We ran BEEF-vdW on orthorhombic Ba$_{3}$ThSe$_{7}$ (space group Imm2) and found that its a-axis lattice constant is 5.888 Å, its unit cell dimension b is 12.668 Å and its c-axis lattice parameter is 9.711 Å.

When rhombohedral lithium metaniobate (space group R3c) is calculated with AM05, the a-axis lattice constant is 5.152 Å and the c-axis lattice parameter is 13.869 Å. In experiments on it, a = 5.147, c = 13.856 Å (hexagonal axes).

We ran AM05 on rutile GeO2 (space group P42/mnm) and found that its a-axis lattice constant is 4.431 Å and its c-axis lattice parameter is 2.876 Å. In experiments on it, a = 4.396 Å (298 K, X-ray powder diffraction).

When orthorhombic potassium vanadium trioxide (space group Pbcm) is calculated with HSE06, the a-axis lattice constant is 5.307 Å, the unit cell dimension b is 10.810 Å and the c-axis lattice parameter is 5.679 Å. In the lab, it shows a = 5.176, b = 10.794, c = 5.68 Å (diffraction, on the paper's own axes).

When dolerophanite (copper(II) oxysulfate) is calculated with MS2, the a-axis lattice constant is 9.437 Å, the unit cell dimension b is 6.313 Å, the c-axis lattice parameter is 7.735 Å and the angle β between lattice vectors a and c is 123.21 deg. In the lab, it shows a = 9.37, b = 6.319, c = 7.639 Å (on the paper's own axes).

When monoclinic lithium trivanadate (space group P2$_{1}$/m) is calculated with MS2, the a-axis lattice constant is 6.695 Å, the unit cell dimension b is 3.556 Å, the c-axis lattice parameter is 11.705 Å and the angle β between lattice vectors a and c is 104.66 deg.

We ran r2SCAN+D4 on orthorhombic LuNiSi$_{3}$ (space group Cmmm) and found that its a-axis lattice constant is 3.865 Å, its unit cell dimension b is 20.701 Å and its c-axis lattice parameter is 3.867 Å.

We ran revPBE on KDP-type monoammonium arsenate and found that its a-axis lattice constant is 7.556 Å and its c-axis lattice parameter is 8.918 Å. As measured, it has a = 7.694 Å (298 K).